DFT results

1. Cd2ZnS2Se (space group I-4m2, #119), (001) biaxial strain, ε = -1%: PET-OMat-S (machine-learned potential) energy relative to the unstrained structure 0.905 meV/atom, avg. in-plane stress (+ = tension) -0.579 GPa
2. GaAl2As3 (space group Imm2, #44): DFT (r2SCAN) (remark: doubtful) me* 0.33 m_0
3. SrMgCuSb2 (space group P3m1, #156): LAK volume per atom 29 Å^3/atom
4. BAs, atomically thin sheet: DFT (PBEsol) ionisation energy 5.0 eV
5. PtAuIn2Ge2 (space group R-3m, #166): DFT (PBE) mass per unit volume 9.590 g/cm^3, average nearest-neighbor distance 2.729 Å, lattice parameter a 4.373 Å, average nearest-neighbor distance at the 7-coordinate In site 2.956 Å
6. Ti2Si4C5 (space group R-3m, #166): PET-OMAD-S (machine-learned potential) (remark: doubtful: it includes the strain energy of another functional's geometry) formation enthalpy -0.3 eV atom⁻¹
7. Al3V3N8 (space group Pm, #6), (100) biaxial strain, ε = +1.5%: hybrid DFT (HSE06) computed minimum direct band gap 1.583 eV
8. Cu2SeSO8 (space group Amm2): SevenNet-0 (machine-learned potential) formation enthalpy -0.8 eV atom⁻¹
9. Cs2Ni2O3 (space group P21/c): DFT (r2SCAN) maximum spin magnetic moment on a single atom 1.290 μB
10. SbB2N3 (space group P6_3/mcm, #193): hybrid DFT (HSE06) computed minimum direct band gap 1.365 eV
11. Pb2GeSn (space group P-6m2): DFT (PBEsol) formation enthalpy 0.2 eV atom⁻¹
12. VW (space group Cmmm): DFT (r2SCAN) (remark: doubtful: it includes the strain energy of another functional's geometry) formation enthalpy -0.1 eV atom⁻¹
13. theta-Al2O3 (space group C2/m, #12), 5 GPa: DFT (PBEsol) volume per atom 9 Å^3/atom [experiment: Al2O3 (C2/m) at ambient pressure: volume 9.37 Å³/atom (diffraction)]
14. ScInO3 (space group R3c, #161), (10-10) biaxial strain, ε = +1%: RPBE energy relative to the unstrained structure 1.792 meV/atom, avg. in-plane stress (+ = tension) 2.236 GPa
15. HfTa3C4 (space group Pm-3m, #221), (111) biaxial strain, ε = +2%: SevenNet-0 (machine-learned potential) volume per atom 12 Å^3/atom
16. YGa2 (space group P6/mmm), -3% uniaxial strain along [0001]: DFT-LDA (remark: doubtful) energy relative to the unstrained structure 2.268 meV/atom